DFT results

PET-OMat-S (machine-learned potential) predicts that cubic Ta-Ag compound TaAg3 in Pm-3m (-3% uniaxial strain parallel to [111]) has a volume of 18.1 Å³/atom. PET-OMat-S (machine-learned potential) gives hexagonal CsTaS3 (cesium tantalum sulfide) in P63mc a volume of 30.1 Å³/atom. GGA-PBEsol gives MgInAlO4 in Imma a volume of 11.2 Å³/atom. GGA-PBEsol predicts that PtNiGe2 in Pmc21 (-3% uniaxial strain along [001]) has a volume of 14.5 Å³/atom. SCAN gives rhombohedral Zr5Al2C3 (zirconium aluminum carbide) in R-3m (-2.4% uniaxial strain parallel to [0001]) a volume of 16.2 Å³/atom. optB88-vdW gives rhombohedral MoSiC2 in R3m a volume of 11.8 Å³/atom. In the lab, unstrained TiO2 (P42/mnm) shows a volume of 10.39 Å³/atom (300 K, diffraction). GFN1-xTB (tight binding) predicts that TiO2-II in Pbcn (+1.5% biaxial strain in the (010) plane) has a volume of 9.3 Å³/atom. PET-OMat-S (machine-learned potential) gives orthorhombic GeSiO3 in Amm2 a volume of 12.0 Å³/atom. When CuCr2S4 (Fd-3m) is measured, the volume is 16.91 Å³/atom (diffraction). GGA-PBE gives monoclinic copper thiochromite (CuCr2S4) in P2/m a volume of 16.7 Å³/atom. GGA-PBEsol predicts that Li2Ca4ZnCd in R-3m has a volume of 26.9 Å³/atom. GGA-PBE predicts that GaSc2BN4 in Pm has a volume of 10.7 Å³/atom. r²SCAN predicts that CaIn2ZrO6 in R32 has a volume of 13.1 Å³/atom. r2SCAN+D3(BJ) predicts that tetragonal Ga7AlP8 (gallium aluminum phosphide) in P-4m2 (+2.4% (001) biaxial strain) has a volume of 20.5 Å³/atom. MACE-MPA-0 (machine-learned potential) gives orthorhombic SnSi3Ge4 in Pmm2 a volume of 23.3 Å³/atom. MACE-MPA-0 (machine-learned potential) gives Ag3Cd in P63/mmc (+1.5% uniaxial strain along [0001]) a volume of 18.9 Å³/atom. Experiment gives unstrained Al2O3 (C2/m) a volume of 9.37 Å³/atom (diffraction). MACE-MPA-0 (machine-learned potential) gives theta-aluminum oxide (+2.4% uniaxial strain parallel to [001]) a volume of 9.7 Å³/atom.